Simulation summary

Within vdW-DF3-opt1, C₂₄H₁₈N₆ (space group P1̄) is found to have a volume of 9.4 Å³ per atom. Measurements on C24H18N6 (P-1) find a volume of 10.20 Å³/atom (298 K, diffraction).

Ti₃N₄ (titanium nitride) (space group Pnma) was studied in MACE-MPA-0 (machine-learned potential), where its volume equals 10.1 Å³ per atom.

Within rev-vdW-DF2, MoPt₂S₆ (molybdenum platinum sulfide) (space group C2/m) is found to have a volume of 18.6 Å³ per atom.

Within BLYP, Ti2TaMoRh2 (space group P4mm) is found to have a volume of 16.7 Å³ per atom.

Within r²SCAN+D3(BJ), Bi₃SbSeTe₅ (space group R3m) is found to have a volume of 33.3 Å³ per atom.

Nb₃C₂ (niobium carbide) (space group Cmcm) was studied in DFT-PBEsol, where its volume equals 12.3 Å³ per atom.

Within HSE06+D3, InAlS₂Se (space group Cmc2₁) (+1.5% biaxial strain in the (010) plane) is found to have a volume of 24.0 Å³ per atom.

Within vdW-DF2, intermetallic MgLaYAl (space group F4̄3m) is found to have a volume of 28.2 Å³ per atom.

A15 Zr₃Au was studied in vdW-DF2, where its volume equals 22.5 Å³ per atom. Measurements on it find a volume of 20.64 Å³/atom (diffraction).

CsRb₃Pb₂Sb₄ (cesium rubidium lead antimonide) (space group Amm2) was studied in DFT-PBEsol, where its volume equals 41.7 Å³ per atom.

ordered NbSe₀.₅S₀.₅ (space group Cm) was studied in SevenNet-l3i5 (machine-learned potential), where its volume equals 17.3 Å³ per atom.

FePtSi (iron platinum silicide) (space group P6₃/mmc) was studied in rev-vdW-DF2, where its volume equals 13.3 Å³ per atom.

Zr6Ge2N (space group P-31m) was studied in DFT-r2SCAN, where its volume equals 20.5 Å³ per atom.

Au₂Sb₃ (gold antimonide) (space group P6₃/mmc) was studied in DFT-PBEsol, where its volume equals 24.5 Å³ per atom.

CaSb (space group P63/mmc) (+4.5% biaxial strain in the (0001) plane) was studied in TPSSh, where its volume equals 35.1 Å³ per atom.

Within DFT-PBEsol, Li₂MnCl₄ (lithium manganese chloride) (space group I4̄2m) (spins parallel) is found to have a volume of 23.4 Å³ per atom.

Within DFT-r2SCAN, HfAu4Hg (space group C2/m) (remark: doubtful: it relaxed to a cell whose proportions differ from the given one's by over 8%) is found to have a volume of 18.9 Å³ per atom.

Within DFT-r2SCAN, CaTl₂I₄ (calcium thallium iodide) (space group C2/m) is found to have a volume of 42.4 Å³ per atom.

SrP₃ (strontium phosphide) (space group C2/m) (at 2 GPa) was studied in DFT-r2SCAN, where its volume equals 21.5 Å³ per atom.

Within DFT-r2SCAN, Sr₃Sc₄O₉ (strontium scandium oxide) (space group R3) is found to have a volume of 13.8 Å³ per atom.

Within PBEsol+SOC, Mo (space group P6₃/mmc) is found to have a volume of 15.7 Å³ per atom. Experimentally, Mo (Im-3m) has a volume of 15.59 Å³/atom (diffraction).

Within MACE-MPA-0 (machine-learned potential), intermetallic CuIn₂Bi (space group R3m) (at 6 GPa) is found to have a volume of 23.0 Å³ per atom.

Within DFT-PBEsol, intermetallic RuPd₅ (space group C2/m) is found to have a volume of 14.3 Å³ per atom.

CoNi2Ga (space group P4/mmm) was studied in PET-OMat-S (machine-learned potential), where its volume equals 11.5 Å³ per atom.